Calculated properties

Task: estimate the hybrid DFT (HSE06) result for a (110) film of MnAu8Cu2 (about 8 Å thick (on the ordered crystal's own axes), with Ag for the outermost Au).
Answer: calculated band gap 0.00 eV

Q: What does r²SCANh give for Mg2Zn4Se4STe (Cm)?
A: The calculated band gap is 2.06 eV.

Q: What does DFT (PBEsol) give for α-Ga2O3 (R-3c)?
A: The calculated band gap is 2.75 eV.
Experiment gives Ga2O3 (R-3c) a band gap of 5.1 eV (α, corundum).

Q: What does hybrid DFT (HSE06) give for the (100) surface plane of tetragonal Nb6WPt (I4/mmm) (9.2 Å slab)?
A: The calculated band gap is 0.00 eV.

Task: estimate the DFT (LDA) result for the (11-20) surface of NbPtCu (P-6m2) (8.6 Å film).
Answer: calculated band gap 0.00 eV

Q: What does r²SCAN+SOC give for the (001) surface plane of orthorhombic ScCuGa2 (Cmcm) (9.5 Å slab)?
A: The calculated band gap is 0.00 eV.

Task: estimate the HSEsol result for the (110) surface plane of cubic SnCoGe (F-43m) (6.2 Å slab).
Answer: calculated band gap 0.00 eV

Q: What does MS0 give for the (11-20) surface plane of rhombohedral HfTeH2 (R3m) (10.6 Å slab)?
A: The calculated band gap is 1.22 eV.

Task: estimate the HSE03 result for the (110) surface of IrGe (Pnma) (9.0 Å film).
Answer: calculated band gap 0.00 eV
In the lab, bulk IrGe (Pnma) shows a band gap of 0 eV (a metal, no gap).

Task: estimate the BEEF-vdW result for the (001) surface plane of orthorhombic Ta3Mo (Imma) (9.2 Å slab).
Answer: calculated band gap 0.00 eV

Q: What does DFT (PBEsol) give for RaAg2SnS4 (I222)?
A: The calculated band gap is 0.39 eV.

Q: What does optPBE-vdW give for tetragonal LiMgRh8Zn2Ga4 (I4/mmm)?
A: The calculated band gap is 0.00 eV.

Q: What does r²SCAN+SOC give for the (10-10) surface of Be2Ru (P63/mmc) (11.2 Å film)?
A: The calculated band gap is 0.00 eV.
Experiment gives bulk Be2Ru (phase not stated) a band gap of 0 eV (a metal, no gap).

Task: estimate the EV93 result for the (001) surface of MgAgBi (P4/nmm) (13.7 Å film).
Answer: calculated band gap 0.00 eV

Task: estimate the hybrid DFT (HSE06) result for cobaltite (CoAsS).
Answer: calculated band gap 1.79 eV
In the lab, it shows a band gap of 0.75 eV (cobaltite, 298 K).

Task: estimate the DFT (PBEsol) result for a (101) slab of Au2In (roughly 9 Å in thickness, outermost In sites occupied by Bi).
Answer: calculated band gap 0.00 eV